[r²SCAN+rVV10] TaSiTe (P4/nmm, no. 129): V/N = 21.0 Å3/atom
[r²SCAN] Sm₂MoSiO₈ (I-4, no. 82): V/N = 12.3 Å3/atom
[r²SCAN+U] Mg₅Fe₆O₁₁ (C2, no. 5): V/N = 9.9 Å3/atom
[r²SCAN+U] LiCdCrF6 (P-31c): V/N = 11.9 Å3/atom
[r²SCAN+rVV10] CsPbLaF₆ (P3, no. 143): V/N = 16.7 Å3/atom
[r²SCAN+rVV10] Bi2InSe4Cl (C2/m): V/N = 26.1 Å3/atom
[HSEsol] K2ZnS2 (Ibam): V/N = 25.5 Å3/atom
[GGA-PBE] LiMnCrF₆ (Immm, no. 71): V/N = 14.7 Å3/atom
[HSE] BaAg₂SiS₄ (I-42m, no. 121): V/N = 23.3 Å3/atom
[GGA-PBE] LaBiS₃ (Pnma, no. 62): V/N = 25.5 Å3/atom
[r²SCAN+rVV10] KHSO₄ (P2₁/c, no. 14): V/N = 13.0 Å3/atom [experiment: KHSO4 (Pbca): volume = 13.96 Å³/atom (294 K, diffraction)]
[r²SCAN] CaTiN₂ (Pmmn, no. 59), treated as non-magnetic: V/N = 13.4 Å3/atom [experiment: CaTiN2 (Pmmn): volume = 13.41 Å³/atom (293 K, diffraction)]